PET-OMAD-S (machine-learned potential) gives cubic perovskite rubidium germanium iodide a volume of 39.2 Å³ per atom. In the lab, it shows a volume of 43.07 Å³/atom (diffraction). HSE06@PBE gives monoclinic Ge3Si5 [Cm, No. 8] (at p = 8 GPa) a theoretical band gap of 0.74 eV. PBEsol gives monoclinic NiPd2PtSi4 [Pm, No. 6] (uniaxial strain ε = +0.75% along [010]) a density of states within about 0.2 eV of the Fermi level of 0.295 states/eV per atom. r2SCAN predicts that tetragonal GaO6Pb2Sb [P4/mmm, No. 123] has a bulk modulus of 170 GPa. MEAM (force field) gives rock-salt TiC [Fm-3m] (at 10 GPa) a volume of 10.4 Å³ per atom. Experimentally, TiC (Fm-3m) at ambient pressure has a volume of 10.13 Å³/atom (diffraction). PBEsol predicts that Cd4SSe2Te [P3m1] (P3m1 order with 10% unlike pairs) has a volume of 28.8 Å³ per atom. PBE+D3 predicts that InGaS2 [R3m] has a hole mass (harmonic mean over directions) of 0.303 m_e. PET-MAD-S 1.6 (machine-learned potential) gives rutile SnO2 [P42/mnm] (-0.8% biaxial strain in the (001) plane) an energy relative to the unstrained cell of 1.560 meV/atom and a mean in-plane stress, positive in tension of -2.618 GPa. PET-OMAD-S (machine-learned potential) gives monoclinic C2HgSe2 [Pc, No. 7] a lowest optical phonon at the zone centre (negative if imaginary) of 26.58 cm⁻¹. PBE predicts that tetragonal CrSi2 (chromium disilicide) [I4/mmm, No. 139] has a shear modulus (Hill average) of 171.1 GPa, a Young's modulus (Hill average) of 397.3 GPa, an energy relative to the P6422 structure of -12.74 meV/atom, a Poisson's ratio (Hill average) of 0.161, a longitudinal speed of sound in a polycrystal of 9.176 km/s and a transverse speed of sound in a polycrystal of 5.833 km/s. Measurements on CrSi2 (P6222) find a shear modulus of 153.3 GPa (single crystal), a Young's modulus of 354.6 GPa (single crystal) and a Poisson's ratio of 0.18. LDA gives tetragonal NbO6Pb2Sn [P4/mmm, No. 123] (at p = 5 GPa) a lattice constant a of 4.003 Å, a lattice constant c of 7.990 Å, a density of 9.365 g/cm³, a mean distance to the nearest neighbour of 2.152 Å, a shortest distance from O to its first shell of neighbours of 1.964 Å and a longest distance from O to its first shell of neighbours of 2.031 Å. PET-OMAD-S+D3(BJ) (machine-learned potential) gives monoclinic InN4ScY2 [P2/m, No. 10] a volume of 12.7 Å³ per atom. PBE predicts that hexagonal CaMnN2 [P63/mmc, No. 194] (ε_biax = +1% in the (11-20) plane) has a net moment of 0.74 μB per atom. LDA predicts that SnGeS2 [Pmn21] (+1.8% shear strain between [001] and [100]) has a hole mass (harmonic mean over directions) of 0.303 m_e. PBE+D3(BJ) predicts that In2BiF [P4/nmm] (-2.4% biaxial strain in the (001) plane, other dimensions held) has a mean distance to the nearest neighbour of 2.784 Å, a shortest distance from F to its first shell of neighbours of 2.455 Å and a longest distance from F to its first shell of neighbours of 2.455 Å. RPBE predicts that SrCaAl4Si4 [P2/m] (-2% biaxial strain in the (001) plane) has an energy relative to the unstrained cell of 8.725 meV/atom and a mean in-plane stress, positive in tension of -3.266 GPa. PBEsol predicts that Cu3Pb [P-6m2] (remark: doubtful) has a mean Fermi velocity of 8.097 10⁵ m/s. PBEsol predicts that rhombohedral GaP (gallium phosphide) [R-3m, No. 166] (ε_biax = +0.5% in the (11-20) plane) (remark: doubtful) has a static permittivity of 13.9. Measurements on unstrained GaP (cubic, F-43m) find a static permittivity of 11.1. LDA gives B20 ruthenium monosilicide a bulk modulus of 236 GPa. PBE gives Cu2NiSe3 [P-6m2] (at 1.5 GPa) a lattice constant a of 3.970 Å, a lattice constant c of 17.21 Å, a density of 5.976 g/cm³, a mean distance to the nearest neighbour of 2.352 Å, a shortest distance from Se to its first shell of neighbours of 2.292 Å and a longest distance from Se to its first shell of neighbours of 2.468 Å. PBEsol predicts that Cs4F2ICl [P4/mbm] has a volume of 35.5 Å³ per atom. HSE06@PBE predicts that orthorhombic GeO8SiSn2 [Cmm2, No. 35] (ε_biax = -1% in the (001) plane) has a theoretical smallest direct gap of 3.034 eV. PBE gives cubic HgInZn2 [F-43m, No. 216] a density of states within about 0.2 eV of the Fermi level of 0.364 states/eV per atom and a mean Fermi velocity of 15.37 10⁵ m/s. LAK predicts that Pb2ZrTiO6 [P4/mmm] (remark: doubtful) has a hole mass (harmonic mean over directions) of 1.706 m_e. LDA gives MgCd2S2Se [P3m1] (at 2 GPa) a volume of 24.1 Å³ per atom. PBE gives trigonal MoN2Nb [P-3m1, No. 164] (ε_biax = -0.8% in the (0001) plane) a density of states within about 0.2 eV of the Fermi level of 0.399 states/eV per atom, a mean Fermi velocity of 5.946 10⁵ m/s, an energy relative to the unstrained cell of 2.919 meV/atom and a mean in-plane stress, positive in tension of -5.467 GPa. LDA predicts that monoclinic AlB2N2P [Cm, No. 8] has a volume of 12.9 Å³ per atom. r²SCAN+D3(BJ) gives trigonal Ga3InTe4 [P3m1, No. 156] a hole mass (harmonic mean over directions) of 0.218 m_e. PET-OMat-S (machine-learned potential) gives orthorhombic Ge2Si2TaTi [F222, No. 22] (shear strain of +4.5% between the [010] and [001] directions) an energy relative to the unstrained cell of 8.388 meV/atom and a shear stress of 3.849 GPa. PBE0@PBE gives tetragonal Hf3O8Zr [P-4m2, No. 115] ((100) plane strained biaxially by +1.6%, remaining dimensions unchanged) a theoretical band gap of 7.03 eV. RPBE gives cubic CGaSc3 [Pm-3m, No. 221] (using the Sc3SnC cell parameters) a bulk modulus of 81 GPa. PBE predicts that rutile germanium dioxide (at p = 10 GPa) (remark: without LO-TO splitting) has a top optical phonon of 842 cm⁻¹. In experiments on GeO2 (rutile, P42/mnm) at ambient pressure, the highest zone-centre phonon is 870 cm⁻¹ (single crystal, nonpolarized backscattering Raman).